Calculated properties

rhombohedral Sn₂NaAs₂ (R3̄m, No. 166) by DFT (LDA) → computed band gap 0.0 eV [expt.: band gap 0 eV (a metal, no gap)]
Ga2Al4P5As (Cm), +1% biaxial strain in the (001) plane by DFT-r2SCAN → atomic volume 21 Å3/atom
monoclinic CdAsP (C2, No. 5) by BEEF-vdW → electronic DOS in a window of about ±0.2 eV centered on the Fermi energy 0.310 states/eV per atom
MgZn3SeSTe2 (Cm) by GW (G0W0@r²SCAN) → computed lowest direct band-gap energy E_dir 2.610 eV
In2Si2O7 (P21/m), -0.75% uniaxial strain along [100] by DFT-HSE06 → computed band gap 4.2 eV
V2P (Pnma) by DFT-PBEsol → atomic volume 12 Å3/atom
C3H5N9 (P-1) by rVV10 → average electron effective mass 2.42 m0
orthorhombic MoNiO₄ (Cmcm, No. 63), spins up-down-up-down by Hartree-Fock → total magnetic moment per atom 0.0 μ_B/atom
tetragonal SnCdAg₂Te₄ (I4̄2m, No. 121), -2% uniaxial strain along [001] by M11 → computed lowest direct band-gap energy E_dir 4.499 eV, median photon energy hν for optical transitions 8.494 eV
MoPt4Ni4 (I4/mmm) by EAM (force field) → lowest zone-center optical phonon frequency (negative if imaginary) 67.12 cm⁻¹
trigonal ZnCd₂S₂Se (P3m1, No. 156), at 4.5 GPa by WC → hole effective mass (harmonic mean over directions) 0.254 m0
orthorhombic In₂Rh (Fmmm, No. 69) by DFT-r2SCAN → electronic DOS in a window of about ±0.4 eV centered on the Fermi energy 0.481 states/eV per atom, VRH shear modulus G 42.26 GPa, Young's modulus E in the Hill approximation 111.9 GPa, energy per atom referenced to the Fm3̄m structure -3.52 meV atom⁻¹, ν_H 0.324, isotropic aggregate V_P 4.311 km/s
SrNiPdSi (R3m) by RPA@r²SCAN → heat of formation -0.5 eV/atom
trigonal Ga₂AlIn₃P₃Sb₃ (P31m, No. 157), P31m order with 33% unlike pairs by PET-MAD-S 1.6 (machine-learned potential) → relative energy taking the P31m atomic ordering with 67% unlike-species pairs as zero -0.788 meV atom⁻¹
monoclinic BaSbAs (P2₁/m, No. 11), -1% uniaxial strain along [001] by OFR2 (remark: doubtful) → electronic DOS in a window of about ±0.2 eV centered on the Fermi energy 0.317 states/eV per atom
TiRuAs (P-62m) by OFR2 → electronic DOS in a window of about ±0.2 eV centered on the Fermi energy 0.750 states/eV per atom